{"compound": "monoclinic C6H11F6N2P", "space_group": "P21/c", "method": "rVV10", "remark": "doubtful", "harmonic mean of the directional hole effective masses [m_e]": 6.570}
{"compound": "orthorhombic ordered In0.5Ga0.5S0.5Se0.5", "space_group": "Pmn21", "system": "-1% biaxial strain in the (001) plane", "method": "GGA-PBEsol", "remark": "doubtful: it relaxed to a cell whose proportions differ from the given one's by over 8%", "harmonic mean of the directional hole effective masses [m_e]": 0.347, "E(ε) − E(0) [meV/atom]": 1.239, "half-trace of the in-plane stress tensor (compression negative) [GPa]": -0.713}
{"compound": "wurtzite cadmium selenide", "space_group": "P63mc", "system": "+1.2% uniaxial strain along [1-100]", "lab value": "unstrained CdSe (P63mc): hole mass 0.6 m_e (density-of-states)", "method": "GGA-PBEsol", "harmonic mean of the directional hole effective masses [m_e]": 0.172, "E(ε) − E(0) [meV/atom]": 0.540, "tension-positive uniaxial stress [GPa]": 0.519}
{"compound": "tetragonal Be8CoIrAl2", "space_group": "P-4m2", "system": "at 3 GPa", "method": "GGA-PBEsol", "harmonic mean of the directional hole effective masses [m_e]": 0.322, "optical transition energy (median) [eV]": 2.873}
{"compound": "tetragonal SnZn4Se5", "space_group": "I-4m2", "method": "GGA-PBEsol", "remark": "doubtful", "harmonic mean of the directional hole effective masses [m_e]": 0.729}
{"compound": "trigonal In5AlP5As", "space_group": "P3m1", "system": "on the lattice of Ga5AlP5As", "method": "r²SCAN", "harmonic mean of the directional hole effective masses [m_e]": 0.301}
{"compound": "chalcopyrite copper gallium sulfide", "system": "-3% uniaxial strain along [110]", "lab value": "unstrained CuGaS2 (I-42d): hole mass 0.69 m_e (single crystal, Hall-effect analysis)", "method": "GLLB-SC", "harmonic mean of the directional hole effective masses [m_e]": 0.476}
{"compound": "monoclinic CdI3", "space_group": "C2", "system": "+1.6% biaxial strain in the (100) plane", "method": "mBEEF", "harmonic mean of the directional hole effective masses [m_e]": 1.744, "optical transition energy (median) [eV]": 5.319}
{"compound": "tetragonal Bi3S3O2", "space_group": "I4/mmm", "system": "at 1 GPa", "method": "rev-vdW-DF2", "remark": "doubtful: the gap is so narrow that the bands may be inverted", "harmonic mean of the directional hole effective masses [m_e]": 0.842}
{"compound": "tetragonal CaTiO3", "space_group": "I4/mcm", "method": "r²SCAN", "remark": "doubtful", "harmonic mean of the directional hole effective masses [m_e]": 1.899}
{"compound": "COSe", "space_group": "R3m", "system": "on the lattice of COS", "method": "rVV10", "harmonic mean of the directional hole effective masses [m_e]": 1.917, "shear modulus (VRH average) [GPa]": 7.83, "aggregate Young's modulus Y (VRH) [GPa]": 20.34, "stiffness matrix element C11 [GPa]": 22.84, "stiffness matrix element C12 [GPa]": 10.91}
{"compound": "lapieite (CuNiSbS3)", "system": "+1% biaxial strain in the (001) plane", "method": "r²SCAN", "harmonic mean of the directional hole effective masses [m_e]": 0.939, "E(ε) − E(0) [meV/atom]": 0.925, "half-trace of the in-plane stress tensor (compression negative) [GPa]": 0.905}
{"compound": "rhombohedral KScIn2Br6", "space_group": "R3", "method": "r²SCAN", "harmonic mean of the directional hole effective masses [m_e]": 2.536}
{"compound": "trigonal HfZr2S2Se4", "space_group": "P3m1", "method": "r2SCAN+D3(BJ)", "harmonic mean of the directional hole effective masses [m_e]": 0.290, "shear modulus (VRH average) [GPa]": 24.93, "aggregate Young's modulus Y (VRH) [GPa]": 60.78, "stiffness matrix element C11 [GPa]": 129.8, "stiffness matrix element C12 [GPa]": 26.18}
{"compound": "monoclinic Tl2BaCd2Se4", "space_group": "C2/m", "method": "vdW-DF-cx", "harmonic mean of the directional hole effective masses [m_e]": 0.826}
{"compound": "AgAl3P2Se2", "space_group": "P-4m2", "method": "r2SCAN+D4", "remark": "doubtful", "harmonic mean of the directional hole effective masses [m_e]": 0.587}
{"compound": "Ga7N2P2As3", "space_group": "Cm", "method": "r2SCAN+rVV10", "harmonic mean of the directional hole effective masses [m_e]": 0.166}
{"compound": "triclinic C17H10N5O8S4", "space_group": "P-1", "method": "HSE06+D3(BJ)", "remark": "doubtful", "harmonic mean of the directional hole effective masses [m_e]": 2.699}
{"compound": "monoclinic K2NiPbO4", "space_group": "P2/m", "method": "r²SCAN", "remark": "doubtful", "harmonic mean of the directional hole effective masses [m_e]": 1.560}
{"compound": "Sr3Ga3Ge2TaO14", "space_group": "P321", "system": "+3% biaxial strain in the (0001) plane", "method": "r2SCAN+D3(BJ)", "remark": "doubtful", "harmonic mean of the directional hole effective masses [m_e]": 3.023}
{"compound": "tetragonal Ag2ScGaS4", "space_group": "I-42m", "method": "r²SCAN", "remark": "doubtful", "harmonic mean of the directional hole effective masses [m_e]": 1.180}
{"compound": "monoclinic NaO2Br", "space_group": "C2/c", "method": "GGA-PBEsol", "harmonic mean of the directional hole effective masses [m_e]": 3.285, "shear modulus (VRH average) [GPa]": 13.23, "aggregate Young's modulus Y (VRH) [GPa]": 34.04, "Poisson's ratio (Voigt–Reuss–Hill average)": 0.286, "vL (polycrystal) [km/s]": 3.494}
{"compound": "orthorhombic MgLaLuO4", "space_group": "Aem2", "system": "at 2 GPa", "method": "AM05", "remark": "doubtful", "harmonic mean of the directional hole effective masses [m_e]": 1.820}
{"compound": "rhombohedral Y3AlO6", "space_group": "R3", "method": "GGA-PBEsol", "remark": "doubtful", "harmonic mean of the directional hole effective masses [m_e]": 2.127}